Computed values

1. K2SnHfSe4 (P2/m): DFT-PBEsol calculated electronic band gap 0.00 eV
2. YAuOSe (P4/nmm): revPBE0 calculated electronic band gap 2.09 eV
3. zinc-blende BeSe (F-43m), +1.6% biaxial strain in the (110) plane: TASK calculated electronic band gap 3.90 eV; vs expt.: unstrained BeSe (F-43m): band gap = 4.2 eV
4. CuZnIn2 (P63/mmc): HSEsol calculated electronic band gap 0.00 eV
5. VRhIn (P4/nmm): DFT-PBEsol calculated electronic band gap 0.00 eV
6. LaRhAs (I4_1md), -1.5% (001) biaxial strain: PBEsol+DMFT calculated electronic band gap 0.00 eV
7. CaHfV2O8 (I-4m2): DD-r²SCANH+SOC calculated electronic band gap 4.97 eV
8. M-YTaO4 (C2/c), at 1.5 GPa: DSH calculated electronic band gap 6.86 eV; vs expt.: YTaO4 (C2/c) at ambient pressure: band gap = 5.0 eV (transmittance)
9. Ag2ZnCd (I-4m2): DFT-HSE06 calculated electronic band gap 0.00 eV
10. orthorhombic tridymite (SiO2) (C222_1): GLLB-SC calculated electronic band gap 10.09 eV; vs expt.: SiO2 (amorphous, fused silica): band gap = 9.0 eV (298 K)
11. wurtzite InN (P63mc): DFT-HSE06 calculated electronic band gap 0.74 eV; vs expt.: band gap = 0.7 eV (approximate)
12. MgTiN2 (Pmmn): RS-DDH calculated electronic band gap 1.56 eV